Computed values

- Bi2O3 (space group P32): r²SCAN bulk modulus K 26 GPa; vs experimental value: Bi2O3 (alpha, monoclinic, P21/c): bulk modulus 85.4 GPa (powder, 300 K, high-pressure synchrotron XRD)
- monoclinic AgLi2F6 (space group P2_1/c): r²SCAN bulk modulus K 35 GPa
- monoclinic CoMn2B (space group C2/m): r²SCAN bulk modulus K 135 GPa
- HfMoCo4Al2 (space group P4/mmm): r²SCAN bulk modulus K 195 GPa
- trigonal HgP2 (space group P-3m1): r²SCAN+rVV10 bulk modulus K 34 GPa
- Mg7NiMn6O14 (space group R-3): r²SCAN+U bulk modulus K 165 GPa
- rhombohedral Sn2Sr (space group R-3m): r²SCAN bulk modulus K 39 GPa
- monoclinic RhPd3Se4 (space group P2/m): r²SCAN bulk modulus K 106 GPa
- NaCl-type SnSb: r²SCAN+rVV10 bulk modulus K 61 GPa
- cubic Mg3SbO (space group Pm-3m): r²SCAN+rVV10 bulk modulus K 74 GPa
- tetragonal Zn2Ni4VTiSb4 (space group P-42m): r²SCAN bulk modulus K 121 GPa
- Ca3TiRh4Sn12 (space group P42/mcm): r²SCAN bulk modulus K 78 GPa
- orthorhombic Mn2Ti4Ge5 (space group Ibam): r²SCAN bulk modulus K 120 GPa
- hexagonal PdHfGe (space group P-62m): r²SCAN bulk modulus K 165 GPa
- monoclinic Zr2SbO6 (space group Cc): r²SCAN bulk modulus K 159 GPa
- monoclinic Cu2ZnMnAs2O8 (space group C2/m): r²SCAN bulk modulus K 130 GPa